Calculated properties

inverse Heusler Mn2CoAl in F-43m by PBEsol (remark: doubtful) → net magnetization 0.50 μB per atom [experimental value: saturation moment per atom 0.515 μB (polycrystal, 5 K, SQUID VSM magnetisation)]